DFT results

tetragonal Rh3Ge (rhodium germanide) (#140) was studied in r2SCAN, where its G equals 79 GPa and its E equals 214 GPa.

Cu2IrO5 (C2/c) was studied in r2SCAN, where its K0 equals 157 GPa.

In experiments on ZnAg2GeS4 (phase not stated), the band gap is 2.5 eV (powder). In experiments on ZnAg2GeS4 (tetragonal, I-42m), the band gap is 2.5 eV. kesterite-type ZnAg2GeS4 was studied in HSE06, where its theoretical lowest direct bandgap equals 2.16 eV and its theoretical fundamental gap including spin–orbit effects equals 2.15 eV.

Within optB86b-vdW, MgIn2GeN4 (I-42m) is found to have a volume of 13.8 Å^3/atom.

Within r2SCAN, rhombohedral BaGeF6 (#166) is found to have a K0 of 60 GPa.

rhombohedral intermetallic Ca3Cu2Al7 (#166) was studied in r2SCAN, where its volume equals 19.1 Å^3/atom.

1T-PtTe2 was studied in optB86b-vdW, where its net magnetic moment μ equals 0.00 μB per atom.

A dilute Cl impurity in hexagonal Hf2InN (hafnium indium nitride) (#194) was studied in r2SCAN, where its enthalpy of solution of Cl substituting for N equals 0.79 eV, its heat of solution of chlorine on the nitrogen sublattice at the solubility limit equals 3.48 eV and its volume change per Cl atom substituting for N equals 10.9 Å^3.

Within r²SCAN+U+rVV10, triclinic Cu7V6O19 (copper vanadium oxide) (#2) is found to have a volume of 10.6 Å^3/atom.

Within r2SCAN, InAlSb2 (P-4m2) is found to have a G of 27 GPa and an E of 69 GPa.

rhombohedral CdMgTeSe (#160) was studied in r2SCAN, where its K0 equals 43 GPa.

When K9Y3Si12O32F2 (P-1) is measured, the volume is 14.94 Å³/atom (298 K, diffraction). K9Y3Si12O32F2 (P-1) was studied in r2SCAN, where its volume equals 15.1 Å^3/atom.

tetragonal Ba3Pb2O7 (barium lead oxide) (#139) was studied in HSE06, where its theoretical lowest direct bandgap equals 1.92 eV.

orthorhombic Cs2PdAs2 (cesium palladium arsenide) (#63) was studied in r²SCANh, where its volume equals 34.3 Å^3/atom.

rhombohedral SnTl2As2O6 (#166) was studied in r²SCAN+rVV10, where its K0 equals 66 GPa.

rhombohedral YBiTe3 (yttrium bismuth telluride) (#160) was studied in rev-vdW-DF2, where its volume equals 34.3 Å^3/atom.

When Bi2Te3 (R-3m) is measured, the ionisation energy is 5.3 eV (photoemission threshold) and the electron affinity is 5.2 eV. The (0001) face of rhombohedral Bi2Te3 (bismuth telluride) (#166) was studied in band alignment in G0W0 (on r²SCAN's bands), where its E_vac − E_VBM at the G0W0 level equals 5.66 eV and its G0W0 electron affinity equals 4.77 eV.

The (110) surface of monoclinic Ga2S3 (Cc) was studied in r2SCAN (remark: may be polar), where its specific surface energy equals 0.53 J/m^2.

tetragonal CuHg2GaTe4 (copper mercury gallium telluride) (#121) was studied in r²SCAN+rVV10, where its K0 equals 49 GPa.

Within r2SCAN, the (131) face of tetragonal Zr5NiSb9 (zirconium nickel antimonide) (#85) (spin-paired calculation) is found to have a vacuum work function of 4.43 eV.

Within a fit to the RPA's screening (on r²SCAN's bands), Ba2TeBr2 (P-3m1) is found to have a screening parameter of 1.15 Å⁻¹.

monoclinic Zn16Hg8Mg8Se31S (#8) was studied in HSEsol, where its formation energy from the elements equals -0.85 eV/atom.

Within r2SCAN, tetragonal intermetallic FeNi3Be2 (#123) is found to have a net magnetic moment μ of 0.61 μB per atom.

Within r²SCANh, triclinic Mg24ScAl15N32 (magnesium scandium aluminum nitride) (#1) is found to have a net magnetic moment μ of 0.00 μB per atom.

rhombohedral KBiTe2 (potassium bismuth telluride) (#166) was studied in PBEsol, where its net magnetic moment μ equals 0.00 μB per atom.

Within r2SCAN, cubic intermetallic SrMg16Al12 (#217) is found to have a G of 27 GPa and an E of 68 GPa.

the (40-1) monoclinic Ni8Si2P surface (#12) was studied in RPBE, where its DFT-RPBE adsorption energy Ead of molecularly adsorbed N2 equals -0.77 eV.

Within HSE06, orthorhombic TiLaO2N (#24) is found to have a theoretical band gap Eg of 2.29 eV.

triclinic Ba5LaIr4O18 (barium lanthanum iridium oxide) (#1) was studied in r2SCAN, where its formation energy from the elements equals -1.97 eV/atom.

monoclinic Sc2PtGe (scandium platinum germanide) (#11) was studied in r2SCAN, where its formation energy from the elements equals -1.15 eV/atom.

the (10-11) rhombohedral intermetallic Sr2Mg17 surface (#166) was studied in r²SCAN+rVV10, where its specific surface energy equals 0.78 J/m^2.

rutile TiO2 (#136) was studied in r²SCAN+U+rVV10, where its net magnetic moment μ equals 0.00 μB per atom.